DFT results

r2SCAN+D4 gives ZnO a cell volume per atom of 11.7 Å³/atom. As measured, it has a volume of 11.80 Å³/atom (diffraction).

BLYP gives γ-Mg₂GeO₄ (+3% [001] uniaxial strain) a lowest optical-branch frequency at the BZ center (negative for an imaginary mode) of 178.9 cm^-1.

GW (G0W0 from PBEsol) predicts that Rb₄SSe [P4/mmm] has a calculated bandgap of 3.27 eV.

r²SCAN predicts that BaZrAu₂Ga₂ [Amm2] has a cell volume per atom of 23.0 Å³/atom.